{"compound": "IrRu4Nb3", "space_group": "I4/mmm, #139", "method": "r2SCAN", "density [g/cm³]": 11.92, "mean distance to the nearest neighbour [Å]": 2.680, "lattice constant a [Å]": 3.954, "lattice constant c [Å]": 15.60, "mean distance from the Ir site to its 14 nearest neighbours [Å]": 2.928}
{"compound": "YMoSi", "space_group": "P4/nmm", "method": "r2SCAN", "density [g/cm³]": 6.058, "mean distance to the nearest neighbour [Å]": 2.722, "lattice constant a [Å]": 3.899, "lattice constant c [Å]": 7.680, "mean distance from the Si site to its 9 nearest neighbours [Å]": 2.820}
{"compound": "MnP-type platinum monogermanide", "method": "r2SCAN", "density [g/cm³]": 13.53, "mean distance to the nearest neighbour [Å]": 2.484, "lattice constant a [Å]": 5.783, "lattice constant b [Å]": 3.702, "lattice constant c [Å]": 6.136, "mean distance from Ge to its 8 nearest neighbours [Å]": 2.703, "measured": "a = 5.75, b = 3.72, c = 6.11 Å (powder, X-ray diffraction, on the paper's own axes)"}
{"compound": "Ti3TaC2", "space_group": "Pm, #6", "method": "r2SCAN", "density [g/cm³]": 7.229, "mean distance to the nearest neighbour [Å]": 2.109, "lattice constant a [Å]": 5.149, "lattice constant b [Å]": 3.094, "lattice constant c [Å]": 5.351, "β of the conventional cell [°]": 110.1}
{"compound": "Al2S2Te", "space_group": "I41md, #109", "method": "r2SCAN", "density [g/cm³]": 3.167, "lattice constant a [Å]": 7.112, "mean distance from Al to its 4 nearest neighbours [Å]": 2.368}
{"compound": "WSnK2O6", "space_group": "Fm-3m, #225", "method": "r2SCAN", "density [g/cm³]": 6.228, "mean distance to the nearest neighbour [Å]": 2.119, "lattice constant a [Å]": 7.981, "mean distance from the Sn site to its 6 nearest neighbours [Å]": 2.065}
{"compound": "germanium ditelluride (GeTe2)", "space_group": "P42/mnm, #136", "method": "r2SCAN", "remark": "doubtful", "density [g/cm³]": 5.907}
{"compound": "AgCuRu2", "space_group": "Pmmm, #47", "method": "PBEsol", "density [g/cm³]": 11.20, "mean distance to the nearest neighbour [Å]": 2.466, "lattice constant a [Å]": 2.613, "lattice constant b [Å]": 4.116, "lattice constant c [Å]": 5.151, "mean distance from the Cu site to its 12 nearest neighbours [Å]": 2.670}
{"compound": "ordered Mg0.25Zn1.75Si", "space_group": "P-43m, #215", "method": "r2SCAN", "density [g/cm³]": 4.806, "mean distance to the nearest neighbour [Å]": 2.537, "lattice constant a [Å]": 5.900, "mean distance from Mg to its 4 nearest neighbours [Å]": 2.610, "mean distance from Zn to its 4 nearest neighbours [Å]": 2.547}
{"compound": "MgSc2S4", "space_group": "R3m, #160", "method": "r2SCAN", "density [g/cm³]": 2.531, "mean distance to the nearest neighbour [Å]": 2.491, "lattice constant a [Å]": 4.113, "lattice constant c [Å]": 32.56, "mean distance from the S site to its first shell of neighbours [Å]": 2.554}
{"compound": "Tl3K2CsI6", "space_group": "Cm, #8", "method": "r2SCAN", "density [g/cm³]": 4.693, "mean distance to the nearest neighbour [Å]": 3.511, "lattice constant a [Å]": 8.642, "lattice constant b [Å]": 14.91, "lattice constant c [Å]": 9.187, "β of the conventional cell [°]": 108.5}
{"compound": "Rb2Li2ZnCdSe4", "space_group": "C222", "method": "r2SCAN", "density [g/cm³]": 4.377, "mean distance to the nearest neighbour [Å]": 2.755, "lattice constant a [Å]": 6.010, "lattice constant b [Å]": 14.27, "lattice constant c [Å]": 6.006, "mean distance from the Cd site to its 4 nearest neighbours [Å]": 2.676}